Ca4Al6O13 (I-43m, no. 217) | HSE06 | calculated largest eigenvalue gap in the neighborhood of the Fermi level 5.564 eV | calculated energy of the lowest unoccupied state relative to the highest occupied state 5.564 eV
LaVO4 (P2_1/c, no. 14), tantalum-for-vanadium substitution, 1-in-4 replacement | optB86b-vdW+U | calculated largest eigenvalue gap in the neighborhood of the Fermi level 3.846 eV | calculated energy of the lowest unoccupied state relative to the highest occupied state 3.846 eV [measured: undoped LaVO4 (monoclinic monazite, P21/c): band gap 3.5 eV (powder)]
Mg2Zn3O5 (Cm, no. 8) | PBE0 | calculated largest eigenvalue gap in the neighborhood of the Fermi level 4.036 eV | calculated energy of the lowest unoccupied state relative to the highest occupied state 4.036 eV [measured: Zn0.6Mg0.4O (alloy, wurtzite, P63mc): optical gap 4.35 eV (film, 298 K, direct-gap plot, excitonic edge, barrier layer, optical transmittance)]
Cd3Zn5Te8 (Pmm2) | DD-RSH-CAM | calculated largest eigenvalue gap in the neighborhood of the Fermi level 2.215 eV | calculated energy of the lowest unoccupied state relative to the highest occupied state 2.215 eV